[hybrid DFT (HSE06)] tetragonal FeCo2InN (space group P4/mmm) (remark: doubtful): bulk elastic modulus = 185 GPa
[PET-MAD-S 1.6 (machine-learned potential)] NbCr3Al2C2 (space group P3m1), -1% biaxial strain in the (0001) plane: strain energy = 2.254 meV per atom, average in-plane normal stress (+ tensile, − compressive) = -2.977 GPa
[DFT (r2SCAN)] rhombohedral Nb4W2RhCu (space group R-3m): calculated band-gap energy = 0.0 eV
[PET-OMat-S (machine-learned potential)] rhombohedral Pb3Zn2SeTe4 (space group R3m): mean atomic volume = 31 Å^3/atom
[DFT (PBEsol)] Y3Rh2CuIn3 (space group P-62m): mean atomic volume = 20 Å^3/atom
[DFT (PBEsol)] beta-MoGe2 (space group I4/mmm), +2.4% biaxial strain in the (100) plane: mean atomic volume = 15 Å^3/atom [measured: unstrained MoGe2 (Pnma): volume 15.65 Å³/atom (diffraction)]
[evGW0@r2SCAN] tetragonal silver gallium sulfide: calculated direct band gap = 2.404 eV [measured: band gap 2.73 eV]
[DFT-LDA] Pb4S3 (space group R-3m) (remark: doubtful: it includes the strain energy of another functional's geometry): formation energy from the elements = -0.4 eV/atom
[DFT (PBEsol)] NaCl-type terbium monotelluride, (110) in-plane biaxial strain of +1%: calculated band-gap energy = 0.0 eV
[DFT-LDA] monoclinic Li2BaSiSTeSe2 (space group Cm): calculated band-gap energy = 1.4 eV
[SevenNet-0 (machine-learned potential)] rhombohedral Li3TaSSe3 (space group R3m): mean atomic volume = 30 Å^3/atom
[hybrid DFT (HSE06)] Mg2PbSe2Te (space group Cmc21): calculated direct band gap = 2.470 eV, direction-averaged hole mass m_h (harmonic mean) = 0.897 m0
[DFT (PBEsol)] tetragonal BaCa3Mg4Bi4H4 (space group I4mm): second-order elastic constant C44 = 27.30 GPa, Poisson's ratio (Voigt–Reuss–Hill average) = 0.229, longitudinal sound speed in the polycrystalline material = 3.592 km s⁻¹, shear sound speed (polycrystalline) = 2.129 km s⁻¹, Θ_D (elastic) = 249.2 K
[BLYP] tetragonal Pd5Cu3 (space group P4/mmm), applied [100]–[001] shear of +1.5%: density of states within about 0.2 eV of the Fermi energy = 0.975 states/eV per atom
[DFT (r2SCAN)] rhombohedral Cd6BeS3Te4 (space group R3m): mean atomic volume = 29 Å^3/atom
[MS-PBEl] orthorhombic Au2Cu3NiBi2 (space group Amm2): density of states within about 0.2 eV of the Fermi energy = 0.419 states/eV per atom
[PET-MAD-S 1.6 (machine-learned potential)] tetragonal GaAl4N5 (space group I4/m), uniaxial [100] strain of -1.5%: strain energy = 2.120 meV per atom, uniaxial tensile stress (negative in compression) = -5.460 GPa
[r2SCAN+rVV10] Na2Ge2Se5 (space group P21/c): formation energy from the elements = -0.7 eV/atom
[DFT (r2SCAN)] LaPt2SbAs (space group P4/nmm): mass per unit volume = 11.28 g/cm3, average nearest-neighbor distance ⟨d_NN⟩ = 2.742 angstrom, lattice parameter a = 4.616 angstrom, unit cell dimension c = 10.03 angstrom, Pt-site bond distance averaged over the first neighbor shell = 2.605 angstrom
[PET-MAD-S 1.6 (machine-learned potential)] TlSbF6 (space group R-3): Θ_D (elastic) = 177.6 K
[DFT (r2SCAN)] Ti5Ga (space group Cmmm): density of states within about 0.2 eV of the Fermi energy = 1.188 states/eV per atom, Voigt–Reuss–Hill shear modulus = 51.96 GPa, E_Hill = 136.0 GPa, Poisson's ratio (Voigt–Reuss–Hill average) = 0.309, longitudinal sound speed in the polycrystalline material = 6.029 km s⁻¹, shear sound speed (polycrystalline) = 3.171 km s⁻¹
[hybrid DFT (HSE06)] hexagonal barium sulfide (space group P63/mmc): bulk elastic modulus = 43 GPa [measured: BaS (Fm-3m): bulk modulus 55.1 GPa (powder, isothermal, pressure derivative assumed 5.5, static compression)]
[DFT (PBEsol)] tetragonal FeRhAl2 (space group P4/mmm): density of states within about 0.2 eV of the Fermi energy = 0.656 states/eV per atom, mean magnitude of the group velocity on the Fermi surface = 3.253 10⁵ m/s, spin polarization ratio near the Fermi energy = -54.98 %, Voigt–Reuss–Hill shear modulus = 118.1 GPa, E_Hill = 296.4 GPa, second-order elastic constant C11 = 323.9 GPa
[DFT (PBEsol)] trigonal Sr3PbTi2O9 (space group P-3m1): median photon energy of the optical transitions = 6.260 eV, direction-averaged hole mass m_h (harmonic mean) = 1.128 m0
[mBEEF] trigonal MoCu3Al6 (space group P3m1) (remark: doubtful: it includes the strain energy of another functional's geometry): formation energy from the elements = -0.2 eV/atom
[DFT (r2SCAN)] tetragonal Ba2Au3In4Ga (space group P-4m2), (100) in-plane biaxial strain of -1.5%: density of states within about 0.2 eV of the Fermi energy = 0.497 states/eV per atom, average in-plane normal stress (+ tensile, − compressive) = -1.608 GPa
[rev-vdW-DF2] orthorhombic PbH3Br (space group Cmc21), at a pressure of 7.5 GPa (remark: doubtful): direction-averaged hole mass m_h (harmonic mean) = 0.649 m0
[DFT (r2SCAN)] orthorhombic Ba4ZrAgO8 (space group Cmmm): formation energy from the elements = -2.6 eV/atom
[SevenNet-0 (machine-learned potential)] Ag4NpO5 (space group I4/m): Voigt–Reuss–Hill shear modulus = 13.88 GPa, E_Hill = 38.61 GPa, second-order elastic constant C11 = 54.76 GPa, second-order elastic constant C12 = 43.93 GPa, second-order elastic constant C13 = 65.30 GPa, second-order elastic constant C33 = 178.6 GPa
[hybrid DFT (HSE06)] trigonal CsZnBiBr6 (space group P-31c): calculated direct band gap = 4.465 eV, direction-averaged hole mass m_h (harmonic mean) = 6.076 m0
[HISS] tetragonal MnRu4Pb3 (space group I4/mmm), +1.6% equibiaxial strain in (001), other strain components zero: calculated band-gap energy = 0.0 eV
[mBEEF] orthorhombic LaAgZn2Si (space group Imm2): density of states within about 0.2 eV of the Fermi energy = 0.359 states/eV per atom